First-principles data

* CdMg5O6 (C2/m): MACE-MPA-0 (machine-learned potential) atomic volume 10.3 Å^3/atom
* AgGdS2 (R3m): MACE-MPA-0 (machine-learned potential) ΔH_f -1.11 eV/atom
* Fe3Ta (Fm-3m): DFT (PBEsol) atomic volume 12.3 Å^3/atom
* WMo3S8 (Pmm2), Re substituting for Mo (site 3 of 3), 1 in 6: DFT (PBE) computed largest eigenvalue gap in the neighborhood of the Fermi level 0.640 eV, computed energy of the lowest unoccupied state relative to the highest occupied state 0.000 eV
* LaRu2Al2B (P4/mmm), Co substituting for Ru, 1 in 8: SevenNet-l3i5 (machine-learned potential) ΔE_sub 0.41 eV
* CoMnLi2As2 (P-4m2), (001)-oriented surface, t_film = 6.2 Å: DFT (PBE) (remark: doubtful) net magnetic moment μ 0.26 μB per atom
* CoRh (P63/mmc): DFT (PBEsol) lattice parameter along the a axis 2.610 Å, lattice parameter c 8.313 Å, density 10.96 g/cc, average nearest-neighbor distance ⟨d_NN⟩ 2.567 Å, minimum interatomic distance 2.567 Å
* CaIn2Si2 (P4mm), La substituting for Ca, 16.7% La: DFT (PBEsol) lattice parameter along the a axis 4.384 Å, lattice parameter c 7.099 Å, mean distance between the dopant and its 9 nearest neighbours 3.247 Å, change in cell volume per atom 0.478 %
* InGa2Al2Sb5 (Imm2), (100) surface, 6.7 Å film: PET-OMAD-S+D3(BJ) (machine-learned potential) surface formation energy 0.78 J m⁻²
* orthorhombic Co2P, (001)-oriented surface, t_film = 6.5 Å: PBE+rVV10L (remark: doubtful: it includes the strain energy of another functional's geometry) surface formation energy 2.34 J m⁻²
* Ga2Ge2O7 (C2/c), (001)-oriented surface, t_film = 4.6 Å: HSE06@PBE computed band gap 4.47 eV
* alpha-Sn (Fd-3m): DFT-LDA atomic volume 33.0 Å^3/atom; vs experiment: volume = 34.19 Å³/atom (diffraction)